| crystal | symmetry | system | functional | computed band gap [eV] | experimental value |
|---|---|---|---|---|---|
| A15 tantalum metal | - | - | DFT (PBEsol) | 0.00 | Ta (Im-3m): band gap 0 eV (a metal, no gap) |
| MnVNP | Cc | -1.6% biaxial strain in the (001) plane | DFT (PBEsol) | 0.00 | - |
| silicon dioxide | Fd3̄m, No. 227 | at p = 4.5 GPa | HSE06 hybrid DFT | 7.20 | SiO2 (amorphous) at ambient pressure: band gap 8.9 eV (approximate) |
| pyrargyrite (silver thioantimonite) | - | -2.4% biaxial strain parallel to (0001), zero out-of-plane strain | PW91 | 0.24 | unstrained Ag3SbS3 (pyrargyrite, R3c): band gap 1.84 eV (powder, diffuse reflectance spectroscopy) |
| lanthanum yttrium oxide | P3m1, No. 156 | (0001) plane strained biaxially by +2.4% | GW (G0W0@PBE) | 5.68 | - |
| C36 NbCo₂ | - | at p = 5 GPa | DFT-LDA | 0.00 | NbCo2 (MgCu2 type, Fd-3m) at ambient pressure: band gap 0 eV (a metal, no gap) |
| NiAgCu₂ | I4̄m2, No. 119 | +2.4% strain along the [110] axis, no transverse cell relaxation | DFT (PBEsol) | 0.00 | - |
| rock-salt TiC | Fm-3m | -0.75% biaxial strain in the (001) plane | DFT (PBE) | 0.00 | - |
| AgLaTe₂ | R3̄m, No. 166 | - | HSE06@PBE | 1.92 | - |
| tetragonal PbTiO3 | P4mm | -0.8% biaxial strain in the (110) plane | PBE0 | 3.61 | - |
| α-LiAlO2 | R-3m | -0.5% uniaxial strain along [0001] | GW (G0W0@PBE) | 9.30 | - |
| PdNiGeSi | Pmc2₁, No. 26 | (001) plane strained biaxially by +2% | DFT (PBE) | 0.00 | - |